Computed values

SrH2CaO2BrCl (No. 8) / PBEsol / θ_D from the mean sound velocity: 237.7 K
Ag3PS4 (Pmn21) / HSE06 (remark: without LO-TO splitting) / highest Γ-point phonon frequency: 550 1/cm
HfMoSe3Te (No. 156) / HSE06 (remark: doubtful: it includes the strain energy of another functional's geometry) / ΔH_f: -0.79 eV per atom
ScZn2In (No. 123) / optB86b-vdW / average volume per atom: 18.3 A^3/atom
ReOs7 (P-6m2) / SG4 / DOS near E_F (about ±0.4 eV): 0.561 states/eV per atom / mixing energy relative to Re and Os in the P63/mmc structure: -43.41 meV per atom
In4NAs3 (P3m1), at 6 GPa / GFN1-xTB (tight binding) (remark: without LO-TO splitting) / highest Γ-point phonon frequency: 451 1/cm
Sc3FeO (No. 221) / BEEF-vdW / DOS near E_F (about ±0.2 eV): 1.045 states/eV per atom / spin polarisation of the electronic states near the Fermi level: 22.96 % / maximum local spin moment: 2.418 μ_B
La2CuSi3 (No. 187), constrained to the La2AgSi3 lattice / PBEsol / direction-averaged Drude plasma frequency: 3.565 eV / in-plane Drude plasma frequency: 4.237 eV / Drude plasma energy ħω_p along the c axis: 1.489 eV / bulk resistivity × MFP, directional mean: 19.40 10⁻¹⁶ Ω m² / resistivity–mean free path product in the basal plane: 13.93 10⁻¹⁶ Ω m² / out-of-plane (c-axis) ρλ product: 90.17 10⁻¹⁶ Ω m²
cubic MnV2O4, constrained to the ZnV2O4 lattice / PBEsol (remark: without LO-TO splitting) / highest Γ-point phonon frequency: 646 1/cm
MgCdZn2S4 (Cm) / PBEsol / bulk modulus B_0: 68 GPa
Al3GaP2As2 (Amm2), +0.8% uniaxial strain along [100] / r²SCAN+D3(BJ) (remark: without LO-TO splitting) / highest Γ-point phonon frequency: 429 1/cm
ordered Mg0.6Zn0.4Te (No. 119), +1.5% axial strain in the [001] direction / PBEsol / ε_s: 9.4
ordered Zn0.5Hg0.5TiO3 (No. 146) / HSEsol / calculated E_g: 3.88 eV
MoCo2 (No. 63), 5 GPa / r2SCAN (remark: without LO-TO splitting) / highest Γ-point phonon frequency: 303 1/cm
ordered Ba0.25Sr0.5Ca0.25Se0.5S0.5 (No. 10) / SG4 (remark: doubtful: it includes the strain energy of another functional's geometry) / enthalpy of mixing ΔH_mix from the P2/m end members BaSr2CaSe4 and BaSr2CaS4: 23.43 meV per atom
Sr2Au3Ga (No. 25) / r2SCAN / ΔH_f: -0.76 eV per atom
Sr2Fe2OS2Cl2 (No. 139) / PBEsol / average volume per atom: 18.5 A^3/atom
KPdO6Br (No. 149) / HSE06 / calculated smallest direct gap: 3.258 eV
SrTiBr6 (No. 166) / rev-vdW-DF2 / CBM effective mass: 1.88 mₑ
W2TiSe4Te2 (No. 156) / HSE06 / calculated E_g: 0.00 eV
ordered In0.75Ga0.25Se0.75S0.25 (No. 8), +1.5% axial strain in the [001] direction / r²SCAN+D3(BJ) / calculated smallest direct gap: 0.905 eV
RbCdCl3 (P63/mmc), -1.5% biaxial strain in the (10-10) plane / HSE06 / average volume per atom: 29.6 A^3/atom; vs observed: unstrained RbCdCl3 (Pnma): volume = 26.90 Å³/atom (diffraction)
AuAg2Sn (No. 123) / HSE12+SOC / DOS near E_F (about ±0.2 eV): 0.249 states/eV per atom / mean magnitude of the group velocity on the Fermi surface: 13.11 10⁵ m/s
V6RuMo (Amm2) / PBEsol / frequency of the lowest Γ-point optical mode (negative values denote imaginary frequencies): 197.9 1/cm / electron-phonon coupling constant λ: 0.477 / electron mean free path (EMFP) at 300 K: 5.322 nm